Computed values

## tetragonal GaInCuAuTe4 (I-4)
optB88-vdW results
ΔE_f: -0.20 eV atom⁻¹

## tetragonal PtHfSr (P4/nmm)
SevenNet-l3i5 (machine-learned potential) results
bulk modulus B_0: 59 GPa

## LuNi3Cu2 (P6/mmm)
N12 results
volume per atom: 13.4 Å^3/atom

## rhombohedral AlGa4P2As3 (R3m)
PBEsol results
volume per atom: 21.7 Å^3/atom

## Zr3Mo2 (R-3m), on the lattice of Ti3Mo2
r²SCAN results
remark: doubtful
basal-plane Drude plasma energy ħω_p: 5.078 eV

## monoclinic NbMg2O3 (C2/m), in the unit cell of Mg2VO3
CHGNet 0.3.0 (machine-learned potential) results
remark: doubtful
maximum zone-centre phonon frequency ω_max of the modelled cell: 559.3 cm-1

## Ga3AlAsSb2P (Pm)
PET-MAD-S 1.6 (machine-learned potential) results
polycrystalline P-wave velocity: 4.736 km s⁻¹
transverse elastic wave velocity in the polycrystal: 2.759 km s⁻¹
θ_D^el: 311.6 K

## tetragonal RuCrNbTa (P4mm)
HSE06 results
ΔE_f: -0.18 eV atom⁻¹

## tetragonal Sc2La2Ge2N (I4/mmm)
PET-MAD-S 1.6 (machine-learned potential) results
remark: without LO-TO splitting
highest Γ-point phonon frequency: 413 cm-1

## cubic Al2Li (Fm-3m)
HSE06 results
volume per atom: 17.5 Å^3/atom

## rhombohedral RuCo3GeSi3 (R3)
r²SCAN results
lowest ω_opt(Γ) (< 0 if imaginary): 122.1 cm-1

## trigonal Be3Cd3S2Se4 (P3m1)
PET-OMat-S (machine-learned potential) results
volume per atom: 22.1 Å^3/atom

## Ta2Ge (I4/mcm), on the lattice of Hf2Ge
PBEsol results
density of states within about 0.2 eV of the Fermi energy: 0.688 states/eV per atom
orientationally averaged unscreened plasma frequency: 3.335 eV
basal-plane Drude plasma energy ħω_p: 2.965 eV
c-axis Drude plasma frequency: 3.973 eV
orientation-averaged ρλ product: 16.34 10⁻¹⁶ Ω m²
ρ_0λ within the basal plane: 19.07 10⁻¹⁶ Ω m²

## Mo (Im-3m), +1.6% biaxial strain in the (110) plane
PBEsol results
electron-phonon resistivity at 300 K: 5.7 uOhm cm
experimental value: unstrained Mo (Im-3m): resistivity = 5.3 μΩ cm (295 K, bulk pure metal)

## CaCuGa2Ge (I4mm)
MACE-MPA-0 (machine-learned potential) results
remark: without LO-TO splitting
highest Γ-point phonon frequency: 223 cm-1

## Mg2LuAg (F-43m)
vdW-DF-C09 results
ΔE_f: -0.14 eV atom⁻¹

## Ge5SSeTe3 (Cm), +2% biaxial strain in the (001) plane
LDA results
volume per atom: 24.3 Å^3/atom

## cubic Ni2Ti (Fd-3m), uniaxial strain ∥ [001]: +1.6%, transverse dimensions constant
PET-OMAD-S (machine-learned potential) results
lowest ω_opt(Γ) (< 0 if imaginary): 29.00 cm-1

## tetragonal Ba5Sb2OS (P4/mmm)
r²SCAN results
effective mass of electrons: 0.27 m₀

## Ca2Fe2Ge2C (C2/m)
r²SCAN results
lowest ω_opt(Γ) (< 0 if imaginary): 124.4 cm-1

## orthorhombic GaIn3P3As (Amm2), under biaxial strain of +3% in the (001) plane, other dimensions fixed
PBEsol results
remark: without LO-TO splitting
highest Γ-point phonon frequency: 306 cm-1

## cubic BAs (F-43m), -2% uniaxial strain along [001]
PBEsol results
remark: without LO-TO splitting
highest Γ-point phonon frequency: 701 cm-1
experimental value: unstrained BAs (zinc blende, F-43m): highest zone-centre phonon = 698 cm⁻¹ (single crystal, 294 K, Raman spectroscopy)

## tetragonal Pd3ScAl2 (P4/mmm)
HSE06 results
calculated band gap E_g: 0.00 eV

## tetragonal In2ScYN4 (P4/mmm)
RS-DDH results
calculated band gap E_g: 0.65 eV

## orthorhombic NiPtW2 (Pmm2)
PBEsol results
ΔE_f: -0.11 eV atom⁻¹

## hexagonal Cu6PdGe (P-6m2)
PBEsol results
bulk modulus B_0: 164 GPa

## tetragonal AlPt2Ti3 (P4/mmm)
HSEsol results
bulk modulus B_0: 186 GPa

## orthorhombic SnAl3Ba2 (Pmm2)
vdW-DF-C09 results
calculated band gap E_g: 0.00 eV

## LaCo2B2 (Fddd)
r²SCAN results
electron-phonon resistivity at 300 K: 35.5 uOhm cm
experimental value: LaCo2B2 (I4/mmm): resistivity = 70 μΩ cm (polycrystal, 300 K, DC four-probe)

## Mo3Si2 (P4/mbm)
HSE06 results
ΔE_f: -0.26 eV atom⁻¹

## GaIn3N4 (Pmn21)
PET-OMAD-S (machine-learned potential) results
volume per atom: 14.4 Å^3/atom

## Ti2Ru (I4/mmm)
r²SCAN results
volume per atom: 15.2 Å^3/atom